First-principles data

At the r2SCAN level, Bi substituting for Te in Ca2TeF2 in I4/mmm (1 in 5) shows an a of 3.945 Å, a unit cell dimension c of 12.66 Å, an average distance from the impurity site to the 20 nearest atoms of 3.638 Å and a volumetric strain based on volume per atom of 1.038 %. According to r2SCAN, K substituting for Ba in BaAg6P2 in P4/mmm (1 in 4) has an a of 4.380 Å, a unit cell dimension c of 9.110 Å, an average distance from the impurity site to the 16 nearest atoms of 3.374 Å and a volumetric strain based on volume per atom of -4.085 %. According to r2SCAN, strontium at the calcium position in rhombohedral Ca2Pd3Zn in R-3m (1-in-8 replacement) has an a of 5.622 Å, a unit cell dimension c of 12.39 Å, an average distance from the impurity site to the 16 nearest atoms of 3.255 Å and a volumetric strain based on volume per atom of 1.123 %. At the r2SCAN level, manganese at the iron position in monoclinic CuFeI4 in C2 (1-in-6 replacement) shows an a of 8.842 Å, a unit cell dimension b of 11.44 Å, a unit cell dimension c of 6.256 Å, an average distance from the impurity site to the 4 nearest atoms of 2.664 Å and a volumetric strain based on volume per atom of 0.334 %. According to r2SCAN, silver at the copper position (site 1 of 4) in rhombohedral Ni3Cu4 in R3m (25% Ag doping) has an a of 2.576 Å, a unit cell dimension c of 43.71 Å, an average distance from the impurity site to the 12 nearest atoms of 2.666 Å and a volumetric strain based on volume per atom of 8.782 %. At the r2SCAN level, tantalum at the zirconium position in rhombohedral Zr2FeAl3 in R-3m (1-in-8 replacement) shows an a of 5.247 Å, a unit cell dimension c of 12.61 Å, an average distance from the impurity site to the 16 nearest atoms of 3.063 Å and a volumetric strain based on volume per atom of -1.671 %. At the r2SCAN level, titanium at the silicon position (10-fold site) in orthorhombic pentaniobium trisilicide in Fmmm (1-in-12 replacement) shows an a of 9.355 Å, a unit cell dimension b of 9.357 Å, a unit cell dimension c of 11.93 Å, an average distance from the impurity site to the 10 nearest atoms of 2.830 Å and a volumetric strain based on volume per atom of 1.331 %. According to r2SCAN, rhombohedral B6C in R-3m has an a of 5.542 Å and a unit cell dimension c of 12.21 Å. According to r²SCAN+D3(BJ), bismuth at the mercury position in montroydite (mercury(II) oxide) (1-in-16 replacement) has an a of 6.777 Å, a unit cell dimension c of 3.525 Å, an average distance from the impurity site to the 2 nearest atoms of 2.273 Å and a volumetric strain based on volume per atom of -0.248 %. According to HSE06, rhombohedral Mg2Cd3S4Se in R3m has an a of 4.135 Å, a unit cell dimension c of 50.71 Å, a ρ of 3.934 g cm⁻³, a mean NN distance of 2.512 Å and a shortest interatomic distance of 2.450 Å. According to PBEsol, Si substituting for Al in GdAlO3 perovskite in Pnma (1 in 8) has an a of 5.270 Å, a unit cell dimension b of 7.416 Å, a unit cell dimension c of 5.236 Å, an average distance from the impurity site to the 6 nearest atoms of 1.808 Å and a volumetric strain based on volume per atom of -0.762 %. According to r2SCAN, chlorine at the phosphorus position in chalcopyrite-type zinc silicon phosphide (1-in-16 replacement) has an a of 5.378 Å, a unit cell dimension c of 10.64 Å, an average distance from the impurity site to the 4 nearest atoms of 2.644 Å and a volumetric strain based on volume per atom of 1.866 %. At the r2SCAN level, manganese at the silicon position in B20 nickel monosilicide in P213 (1-in-16 replacement) shows an a of 4.470 Å, an average distance from the impurity site to the 7 nearest atoms of 2.527 Å and a volumetric strain based on volume per atom of 0.301 %. According to r2SCAN, N substituting for B (6-fold site) in Ru2B3 in P63/mmc (1 in 24) has an a of 2.920 Å, a unit cell dimension c of 12.68 Å, an average distance from the impurity site to the 6 nearest atoms of 2.162 Å and a volumetric strain based on volume per atom of 0.082 %. According to r2SCAN, phosphorus at the carbon position (next to 1 Al) in tetragonal Y5Al3C4 in P4/mbm (1-in-16 replacement) has an a of 10.98 Å, a unit cell dimension c of 3.531 Å, a ⟨dNN⟩ at the dopant site of 2.322 Å and a volumetric strain based on volume per atom of 1.839 %. According to r2SCAN, cubic CuMnFe4O8 in F-43m has an a of 8.469 Å. According to r2SCAN, triclinic NiTeO4 in P-1 has an a of 4.650 Å, a unit cell dimension b of 5.525 Å and a unit cell dimension c of 5.574 Å. At the r2SCAN level, zinc at the copper position in monoclinic AgCu2O4 in C2/c (1-in-8 replacement) shows an a of 7.722 Å, a unit cell dimension b of 10.21 Å, a unit cell dimension c of 5.481 Å, an average distance from the impurity site to the 4 nearest atoms of 1.958 Å and a volumetric strain based on volume per atom of 0.542 %. According to HSE06, chalcopyrite copper aluminum telluride has an a of 6.071 Å and a unit cell dimension c of 12.01 Å. Experimentally, it has a = 5.96, c = 11.77 Å (chalcopyrite, 298 K). According to r2SCAN, palladium at the iridium position in orthorhombic Nb2Ir2GaBi in Fdd2 (1-in-8 replacement) has an a of 8.742 Å, a unit cell dimension b of 8.743 Å, a unit cell dimension c of 12.30 Å, an average distance from the impurity site to the 8 nearest atoms of 2.692 Å and a volumetric strain based on volume per atom of 0.214 %. According to HSE06, LiVSe2 in R3m has an a of 3.375 Å, a unit cell dimension c of 20.12 Å, a ρ of 5.415 g cm⁻³, a mean NN distance of 2.516 Å and a shortest interatomic distance of 2.481 Å. At the HSE06 level, rhombohedral Be2BO3F in R-3c shows an a of 4.431 Å and a unit cell dimension c of 25.03 Å. Experimentally, it has a = 4.443, c = 24.956 Å (153 K, diffraction). At the r²SCAN+rVV10 level, PdV2S2Se4 in C2/m shows an a of 12.19 Å, a unit cell dimension b of 3.160 Å, a unit cell dimension c of 9.885 Å, a ρ of 5.630 g cm⁻³, a mean NN distance of 2.403 Å and a conventional unit-cell parameter β of 114.3 deg. According to r2SCAN, cubic Ba2ScFeO6 in Fm-3m (remark: not the ground state) has an a of 7.992 Å. According to r2SCAN, indium at the nickel position in tetragonal ZrNi2Si2 in I4/mmm (1-in-10 replacement) has an a of 3.770 Å, a unit cell dimension c of 9.877 Å, an average distance from the impurity site to the 4 nearest atoms of 2.506 Å and a volumetric strain based on volume per atom of 3.549 %. According to PBEsol, CaLa2Ir in R3m has an a of 4.157 Å and a unit cell dimension c of 28.53 Å. At the r2SCAN level, bismuth at the antimony position in hexagonal Sc3Hf2Sb3 in P63/mcm (1-in-12 replacement) shows an a of 8.483 Å, a unit cell dimension c of 5.798 Å, an average distance from the impurity site to the 11 nearest atoms of 3.124 Å and a volumetric strain based on volume per atom of 0.522 %. At the r2SCAN level, trigonal silver antimony telluride in P-3m1 shows an a of 4.294 Å and a unit cell dimension c of 21.24 Å. At the HSE06 level, Cd2STe in Pmc21 shows an a of 4.402 Å, a unit cell dimension b of 7.610 Å, a unit cell dimension c of 7.187 Å, a ρ of 5.304 g cm⁻³, a mean NN distance of 2.630 Å and a shortest interatomic distance of 2.560 Å. At the r2SCAN level, Cr substituting for Mo in Mo3Te4 in R-3 (1 in 12) shows an a of 10.30 Å, a unit cell dimension c of 11.84 Å, an average distance from the impurity site to the 9 nearest atoms of 2.681 Å and a volumetric strain based on volume per atom of -1.025 %. According to r2SCAN, calcium at the strontium position (4-fold site) in tetragonal Sr3Mg2 in P4/mbm (1-in-18 replacement) (remark: doubtful: the k-mesh, or the interpolation on it, may be too coarse) has an a of 9.186 Å, a unit cell dimension c of 5.012 Å and an average distance from the impurity site to the 4 nearest atoms of 3.602 Å. According to PBEsol, CsP2H3O6 in P-1 has an a of 7.441 Å, a unit cell dimension b of 7.569 Å and a unit cell dimension c of 7.889 Å.